Calculated properties

Task: estimate the CHGNet 0.3.0 (machine-learned potential) result for MgCd3O4 [Pm-3m].
Answer: atomic volume 12.9 Å3/atom

Q: What does DFT (LDA) give for yttrium lutetium tantalum oxide (YLuTa2O8) [C2, No. 5]?
A: The calculated band gap is 3.86 eV.

Experiment gives bulk ZnSe0.5Te0.5 (alloy, F-43m) a band gap of 2.3 eV.
Q: What does HSE06@PBE give for a (11-20)-oriented surface of Zn2SeTe [P3m1, No. 156] (6.2 Å thick layer)?
A: The calculated Eg^dir is 2.991 eV.

Q: What does DFT (r2SCAN) give for a (11-20)-oriented surface of potassium sodium iodide (KNaI2) [R-3m, No. 166] (4.7 Å thick layer)?
A: The electron affinity is 1.52 eV.

Q: What does DFT-PBEsol give for Ta substituting for Nb in a sheet of NbWS2Te2 (16.7% Ta)?
A: The density of states within about 0.4 eV of the Fermi energy is 0.669 states/eV per atom.

Task: estimate the DFT-PBEsol result for a (010)-oriented surface of indium aluminum gallium arsenide (In4AlGaAs6) [Cm, No. 8] (6.3 Å thick layer).
Answer: ionization potential 4.89 eV

Measurements on SrCo2Ge2 (I4/mmm) find a = 4.08, c = 10.65 Å.
Q: What does DFT-PBEsol give for strontium cobalt germanide (SrCo2Ge2) [I4/mmm, No. 139]?
A: The cell parameter a is 3.983 angstrom, the unit cell dimension c is 10.71 angstrom, the D_calc is 6.857 g cm⁻³, the average nearest-neighbor distance is 2.494 angstrom and the minimum distance between any two atoms is 2.321 angstrom.

As measured, MnFe2O4 (Fd-3m) has a saturation moment per atom of 0.657 μB (spinel, 0 K).
Task: estimate the DFT-PBE result for Mn ferrite [Fd-3m, No. 227].
Answer: magnetization M 1.00 Bohr magnetons per atom

Task: estimate the PET-MAD-S 1.6 (machine-learned potential) result for Cl_N (next to 6 Ti) in hafnium titanium nitride (HfTi2N3) [P-3m1, No. 164] (substitution level 1/12).
Answer: energy of substitution 3.60 eV

Q: What does hybrid DFT (HSE06) give for hafnium titanium zirconium oxide (HfTiZr2O8) [P1, No. 1] (remark: doubtful: it includes the strain energy of another functional's geometry)?
A: The excess enthalpy over a mechanical mixture of P21 HfZrO4 and P21 TiZrO4 is -6.303 meV atom⁻¹.

Task: estimate the DFT-PBEsol result for a slab cut parallel to the (001) plane of tantalum nickel boride (TaNiB2) (approximately 8 Å thick, with Pt on the outermost Ni sites).
Answer: vacuum work function 5.31 eV

Q: What does DFT (LDA) give for a slab cut parallel to the (010) plane of hafnium vanadium oxide (HfVO4) (~13 Å thick ({110} of the parent tetragonal lattice), outermost O replaced by Se)?
A: The density of states within about 0.2 eV of the Fermi energy is 0.598 states/eV per atom, the spin polarization near EF is 93.90 % and the maximum site-projected spin moment is 1.056 Bohr magnetons.

Task: estimate the HSE06@PBE result for a (11-20)-oriented surface of strontium cadmium fluoride (SrCdF4) [R-3m, No. 166] (5.9 Å thick layer).
Answer: calculated band gap 5.95 eV

Task: estimate the SevenNet-l3i5 (machine-learned potential) result for the (11-20) surface of BaSrHgAs2 [P3m1] (6.9 Å film).
Answer: E_surf 0.26 J/m^2

Measurements on NiO (Fm-3m) find an optical gap of 3.8 eV (at an unstated temperature, by optical reflectance).
Task: estimate the vdW-DF-cx result for rocksalt nickel monoxide (remark: not the ground state).
Answer: calculated band gap 0.00 eV

Q: What does PBE+D3(BJ) give for a nanosheet of BiSbTe3 [P2/m, No. 10] (number of layers: 1)?
A: The calculated band gap is 0.85 eV.

Q: What does DFT (LDA) give for a (110)-oriented surface of beryllium iron cobalt silicide (BeFeCoSi) [F-43m, No. 216] (9.4 Å thick layer) (remark: doubtful)?
A: The vacuum work function is 5.20 eV.

Q: What does PW91 give for a (001)-oriented surface of yttrium orthoniobate [P2/c, No. 13] (5.3 Å thick layer) (remark: doubtful: it includes the strain energy of another functional's geometry)?
A: The E_surf is 0.80 J/m^2.

Q: What does PBE0 give for InScZnO4 [R3m]?
A: The calculated Eg^dir is 4.239 eV.

Q: What does SevenNet-0 (machine-learned potential) give for a neutral O vacancy in Y2O2Se [P-3m1] (30-atom cell, from the pure elements)?
A: The E_form is 5.88 eV.

Task: estimate the hybrid DFT (HSE06) result for the (100) surface of SiGe [Pnma] (13.1 Å film, hydrogen-capped).
Answer: calculated Eg^dir 1.230 eV

Task: estimate the DFT-PBEsol result for a (110)-oriented surface of TiRhCoAl intermetallic [P4mm, No. 99] (4.2 Å thick layer).
Answer: E_surf 1.98 J/m^2

Q: What does HSE06@PBE give for Ga3PSb2 [Imm2]?
A: The calculated Eg^dir is 0.776 eV.

Task: estimate the DFT-PBEsol result for a (100)-oriented surface of chromium iron arsenide (CrFeAs) [P4/nmm, No. 129] (3.6 Å thick layer).
Answer: density of states within about 0.2 eV of the Fermi energy 0.727 states/eV per atom, spin polarization near EF -8.60 % and maximum site-projected spin moment 2.345 Bohr magnetons